SnGe5Se5Te in P3m1, 1.5 GPa by PET-OMAD-S (machine-learned potential) (remark: without LO-TO splitting) => top zone-centre optical mode 195 cm^-1
magnesium copper lead telluride (MgCu2PbTe4) in I-42m by optB88-vdW => density of states within about 0.2 eV of the Fermi energy 0.251 states/eV per atom
yttrium titanium fluoride (YTiF6) in Fm-3m by PET-OMat-S (machine-learned potential) => volume 18.1 Å³ per atom
strontium silver sulfide (SrAg2S2) in I4/mmm, fixed BaAg2S2 cell by r2SCAN => computed energy band gap 0.85 eV
scandium manganese gold carbide (Sc2MnAuC) in P4/mmm, 2 GPa by PBEsol (remark: not the ground state) => magnetic moment 0.00 μB/atom
Al5NP3As in Imm2 by r2SCAN (remark: doubtful) => direction-averaged hole mass m_h (harmonic mean) 0.375 m_e
WPt2 intermetallic in Immm, 4 GPa by PBEsol => volume 14.8 Å³ per atom
NaNO2 (sodium nitrite) in C2 by r2SCAN (remark: doubtful: it relaxed to a cell whose proportions differ from the given one's by over 8%) => formation energy from the elements -0.92 eV/atom; vs lab value: NaNO2 (Imm2): formation enthalpy -358.7 kJ/mol, or -0.9293 eV/atom (298.15 K, evaluated value quoted from National Bureau of Standards Technical Note 270)